| Compound | Symmetry | Case | lab value | Theory | Remark | Result |
|---|---|---|---|---|---|---|
| Sc2In2AlN5 | R3m | -1.5% uniaxial strain along [0001] | - | PBEsol | - | ⟨ε_⊥⟩ 0.307 % |
| Ge2Sb2SeSTe3 | Cm | at 2 GPa | - | PBEsol | - | mean atomic volume 26.5 Å³/atom |
| TiSi2O6 | No. 21 | at a pressure of 6 GPa | - | PBEsol | without LO-TO splitting | highest phonon wavenumber at q = 0 (without LO–TO splitting) 1212 cm⁻¹ |
| Cd5S2Se2Te | No. 166 | - | - | PET-OMat-S (machine-learned potential) | without LO-TO splitting | highest phonon wavenumber at q = 0 (without LO–TO splitting) 228 cm⁻¹ |
| Fe-Co-Ag compound Fe2Co3Ag3 | No. 99 | - | - | EAM (force field) | - | mean atomic volume 13.7 Å³/atom |
| magnesium zinc oxide (MgZn4O5) | No. 119 | +3% (110) biaxial strain, out-of-plane dimension fixed | - | WC | - | electron effective mass 0.18 m_0 |
| Sn3ZnO4 | Pmm2 | Pmm2 order with 45% unlike pairs | - | LDA | - | E − E(Pmm2 order, 35% unlike pairs) 0.000 meV/atom |
| wurtzite cadmium telluride | No. 186 | - | CdTe (P63mc): band gap = 1.47 eV (film, UV-Vis absorption) | SCAN | - | calculated E_g^dir 1.010 eV |